Computed values

PtHfSi2 (space group Pmc2_1), (010) biaxial strain ε_∥ = -1.2%, ordered-cell indexing by PBE => lattice constant a 3.120 angstrom, unit-cell edge length b 6.901 angstrom, unit cell dimension c 6.082 angstrom
CSi7 (space group Pmm2), Al substituting for C, 1 in 4 by GFN1-xTB (tight binding) => calculated HOMO-LUMO gap 0.000 eV
chalcopyrite AgGaS2 (space group I-42d), (110) surface, 4.1 Å film by PBE+D3 => conduction band minimum below the vacuum level 3.67 eV
SiO2, (001) slab, ~7 Å thick by PBE+D3 => conduction band minimum below the vacuum level 4.47 eV
rocksalt VC, (001) surface plane, 10.4-Å-thick slab by PBE => density of states within about 0.2 eV of the Fermi energy 0.588 states/eV per atom
AlIn3N3Sb (space group Pmm2), neutral Al antisite on the Sb site, 32-atom host supercell, chemical potentials taken from the elemental phases by SevenNet-l3i5 (machine-learned potential) => energy of formation 0.62 eV
Al4P2AsSb (space group R3m), (11-20) surface plane, 6.0-Å-thick slab by revPBE+D3(BJ) (remark: doubtful: the gap is so narrow that the bands may be crossed or inverted) => calculated minimum direct band gap 0.041 eV
InAg3 (space group C2/m) by PBE => mean atomic volume 19.4 A^3/atom; vs experimental value: InAg3 (Pm-3m): volume = 17.79 Å³/atom (diffraction)
Cs2Se (space group Pnma), neutral Cs vacancy (3-fold site), 24-atom cell by PBEsol (remark: doubtful: the moment doesn't fit the electron count, so bands are partly filled on this k-mesh) => total spin magnetic moment of the cell 0.596 μB, largest atomic spin magnetic moment 0.054 μB
fluorite-type PbF2 by PBEsol => lattice constant a 5.893 angstrom, ρ_calc 7.959 g/cc, nearest-neighbor distance averaged over all atoms 2.552 angstrom, minimum distance between any two atoms 2.552 angstrom; vs experimental value: a = 5.94 Å, density = 7.77 g/cm³ (β, fluorite)
CsKTe3 (space group Cmc21), (110) surface, 20.8 Å film by PET-OMat-S (machine-learned potential) => surface energy γ 0.12 J/m^2
Zr2HfCN2 (space group Imm2), (010) surface plane, 4.6-Å-thick slab by PBEsol => work function Φ 2.46 eV
hcp Cd (space group P6_3/mmc), Mg at a substitutional site, 1-in-36 doping, with +2% equibiaxial strain parallel to (0001) by r2SCAN+rVV10 (remark: doubtful: it includes the strain energy of another functional's geometry) => energy of substitution -0.27 eV
FeReAs (space group P-62m) by r2SCAN => density of states within about 0.4 eV of the Fermi energy 0.655 states/eV per atom, spin polarization near the Fermi level -6.57 %, largest atomic spin magnetic moment 1.299 μB
ZnCd5SSe5 (space group Pm), neutral Cd vacancy (site 5 of 5), periodic cell with 24 atoms by PBEsol (remark: doubtful: the cell isn't fully relaxed) => calculated maximum gap around the Fermi energy 0.669 eV, calculated HOMO-LUMO gap 0.000 eV
Ge2SiC (space group Pmn2_1), (100) surface plane, 9.3-Å-thick slab by r2SCAN+SOC => work function Φ 4.55 eV